Simulation summary

r2SCAN+D3(BJ) gives In₃GaSe₂S₂ (Cm) (under an applied pressure of 1.5 GPa) a unit-cell parameter a of 11.34 Å, a cell length b of 3.903 Å, a cell parameter along the c axis of 8.992 Å, a volumetric mass density of 5.681 g/cm3, a mean distance to the closest neighbouring atom of 2.518 Å and a minimum first-shell coordination distance d_min of Se of 2.463 Å.
r²SCAN gives CaPd2Sn (R-3m) a unit-cell parameter a of 4.598 Å, a cell parameter along the c axis of 13.99 Å, a volumetric mass density of 7.227 g/cm3, a mean distance to the closest neighbouring atom of 2.755 Å, a minimum first-shell coordination distance d_min of Sn of 2.712 Å and a maximum first-shell Sn–neighbour separation r_max of 2.712 Å.
r²SCAN predicts that Ga5Al3As8 (P3m1) has a unit-cell parameter a of 3.999 Å, a cell parameter along the c axis of 26.35 Å, a volumetric mass density of 4.682 g/cm3 and a mean distance to the closest neighbouring atom of 2.453 Å.
r²SCAN predicts that La₂Ru₂GeSi (P4mm) (under an applied pressure of 2 GPa) has a unit-cell parameter a of 4.271 Å, a cell parameter along the c axis of 7.004 Å, a volumetric mass density of 7.548 g/cm3, a mean distance to the closest neighbouring atom of 2.653 Å, a minimum first-shell coordination distance d_min of Ge of 2.504 Å and a maximum first-shell Ge–neighbour separation r_max of 2.504 Å.
r2SCAN+D3(BJ) predicts that 1T-TiSe₂ (+1.2% [11-20] uniaxial strain) has a unit-cell parameter a of 3.539 Å, a cell parameter along the c axis of 6.019 Å, a volumetric mass density of 5.199 g/cm3, a mean distance to the closest neighbouring atom of 2.542 Å, a minimum first-shell coordination distance d_min of Ti of 2.542 Å and a maximum first-shell Ti–neighbour separation r_max of 2.552 Å. Measurements on unstrained TiSe2 (1T, P-3m1) find a = 3.542, c = 6.015 Å. Measurements on unstrained TiSe2 (hexagonal, P-3m1) find a density of 5.26 g/cm³.
r²SCAN predicts that Mg₂Sc₂Cu (I4/mmm) has a unit-cell parameter a of 3.275 Å, a cell parameter along the c axis of 19.28 Å, a volumetric mass density of 3.245 g/cm3, a mean distance to the closest neighbouring atom of 2.906 Å, a minimum first-shell coordination distance d_min of Mg of 3.082 Å and a maximum first-shell Mg–neighbour separation r_max of 3.275 Å.
r²SCAN gives TiNbWAl (P4mm) (under an applied pressure of 2.5 GPa) a unit-cell parameter a of 3.262 Å, a cell parameter along the c axis of 6.100 Å, a volumetric mass density of 8.994 g/cm3, a mean distance to the closest neighbouring atom of 2.744 Å, a minimum first-shell coordination distance d_min of Al of 2.778 Å and a maximum first-shell Al–neighbour separation r_max of 3.262 Å.
r²SCAN predicts that NbMo4Si (Amm2) (-1% uniaxial strain along [001]) has a unit-cell parameter a of 3.250 Å, a cell length b of 4.348 Å, a cell parameter along the c axis of 13.05 Å, a volumetric mass density of 9.095 g/cm3, a mean distance to the closest neighbouring atom of 2.674 Å and a minimum first-shell coordination distance d_min of Si of 2.686 Å.
r²SCAN predicts that NbWC (P3m1) has a unit-cell parameter a of 3.094 Å, a cell parameter along the c axis of 4.780 Å, a volumetric mass density of 12.10 g/cm3 and a mean distance to the closest neighbouring atom of 2.144 Å.
r2SCAN+D3(BJ) gives AlGaTeSe₂ (Cm) a unit-cell parameter a of 6.656 Å, a cell length b of 3.844 Å, a cell parameter along the c axis of 9.974 Å, a volumetric mass density of 5.103 g/cm3, a mean distance to the closest neighbouring atom of 2.507 Å and an average distance between each Te atom and its closest neighbour of 2.548 Å.
HSE06 predicts that ScIn3AlN5 (R3m) (+3% uniaxial strain along [1-100]) has a unit-cell parameter a of 3.489 Å, a cell parameter along the c axis of 41.86 Å, a volumetric mass density of 5.611 g/cm3, a mean distance to the closest neighbouring atom of 2.063 Å, a minimum first-shell coordination distance d_min of Al of 1.875 Å and a maximum first-shell Al–neighbour separation r_max of 2.113 Å.
r²SCAN predicts that SrBi₂Al₂O₇ (R32) has a unit-cell parameter a of 5.433 Å, a cell parameter along the c axis of 23.37 Å, a volumetric mass density of 5.600 g/cm3 and a mean distance to the closest neighbouring atom of 1.878 Å.
PBEsol predicts that MgCdHgTe₃ (P3m1) has a unit-cell parameter a of 4.593 Å, a cell parameter along the c axis of 11.19 Å, a volumetric mass density of 5.851 g/cm3 and a mean distance to the closest neighbouring atom of 2.802 Å.
r2SCAN+rVV10 predicts that Pb₃CdSSe₃ (Imm2) has a unit-cell parameter a of 4.103 Å, a cell length b of 8.550 Å, a cell parameter along the c axis of 12.26 Å, a volumetric mass density of 7.745 g/cm3, a mean distance to the closest neighbouring atom of 2.774 Å and a minimum first-shell coordination distance d_min of Pb of 2.690 Å.
HSE06 gives Sc₂AlN₃ (Immm) a unit-cell parameter a of 3.066 Å, a cell length b of 4.433 Å, a cell parameter along the c axis of 9.186 Å, a volumetric mass density of 4.227 g/cm3, a mean distance to the closest neighbouring atom of 2.128 Å and a minimum first-shell coordination distance d_min of N of 2.094 Å.
HSE06 gives Li₆YLuAs₄ (C2/m) a unit-cell parameter a of 15.28 Å, a cell length b of 4.197 Å, a cell parameter along the c axis of 7.268 Å, a volumetric mass density of 4.901 g/cm3, a mean distance to the closest neighbouring atom of 2.601 Å and an angle β between the conventional lattice vectors a and c of 118.4 deg.
r²SCAN predicts that fcc Ir (-0.75% [111] uniaxial strain) has a unit-cell parameter a of 3.840 Å, a volumetric mass density of 22.55 g/cm3, a mean distance to the closest neighbouring atom of 2.707 Å, a minimum first-shell coordination distance d_min of Ir of 2.707 Å, a maximum first-shell Ir–neighbour separation r_max of 2.724 Å and an average strain perpendicular to the loading direction of 0.168 %. Experimentally, unstrained Ir (Fm-3m) has a = 3.84 Å and a density of 22.5 g/cm³ (given as specific gravity).
r²SCAN predicts that Al4P2AsSb (Amm2) (+0.75% biaxial strain in the (001) plane) has a unit-cell parameter a of 4.058 Å, a cell length b of 8.122 Å, a cell parameter along the c axis of 11.32 Å, a volumetric mass density of 3.262 g/cm3, a mean distance to the closest neighbouring atom of 2.436 Å and a minimum first-shell coordination distance d_min of As of 2.469 Å.
HSE06 gives RuAl2 (Fddd) (+1.5% uniaxial strain along [010]) a unit-cell parameter a of 4.682 Å, a cell length b of 8.085 Å, a cell parameter along the c axis of 8.725 Å, a volumetric mass density of 6.235 g/cm3, a mean distance to the closest neighbouring atom of 2.556 Å and a minimum first-shell coordination distance d_min of Al of 2.556 Å. Measurements on RuAl2 (orthorhombic TiSi2 type, Fddd) find a = 8.011, b = 4.716, c = 8.788 Å (ceramic, powder XRD, on the paper's own axes). Measurements on unstrained RuAl2 (Fddd) find a density of 6.206 g/cm³ (X-ray).
HSE06 gives Mg₃NiO₄ (Pm-3m) a unit-cell parameter a of 4.190 Å, a volumetric mass density of 4.417 g/cm3, a mean distance to the closest neighbouring atom of 2.095 Å, a minimum first-shell coordination distance d_min of Mg of 2.095 Å and a maximum first-shell Mg–neighbour separation r_max of 2.095 Å.
r²SCAN gives GeSi₅ (I-4m2) (-1.6% [001] uniaxial strain) a unit-cell parameter a of 3.888 Å, a cell parameter along the c axis of 16.15 Å, a volumetric mass density of 2.898 g/cm3, a mean distance to the closest neighbouring atom of 2.358 Å, a minimum first-shell coordination distance d_min of Ge of 2.384 Å and a maximum first-shell Ge–neighbour separation r_max of 2.384 Å.
r²SCAN gives Cs₂Li₂ZrSe₄ (C222) a unit-cell parameter a of 6.382 Å, a cell length b of 14.33 Å, a cell parameter along the c axis of 6.368 Å, a volumetric mass density of 3.915 g/cm3, a mean distance to the closest neighbouring atom of 2.832 Å and an average distance between Cs and its 16 nearest neighbours of 4.074 Å.
r²SCAN gives MgZnS2 (I-42d) (at 1 GPa) a unit-cell parameter a of 5.512 Å, a cell parameter along the c axis of 10.95 Å, a volumetric mass density of 3.069 g/cm3, a mean distance to the closest neighbouring atom of 2.358 Å, a minimum first-shell coordination distance d_min of Zn of 2.334 Å and a maximum first-shell Zn–neighbour separation r_max of 2.334 Å.
r2SCAN+D3(BJ) predicts that InGa₇Se₆S₂ (P3m1) (under an applied pressure of 2 GPa) has a unit-cell parameter a of 3.703 Å, a cell parameter along the c axis of 30.99 Å, a volumetric mass density of 5.147 g/cm3, a mean distance to the closest neighbouring atom of 2.427 Å, a minimum first-shell coordination distance d_min of Ga of 2.357 Å and a maximum first-shell Ga–neighbour separation r_max of 2.582 Å.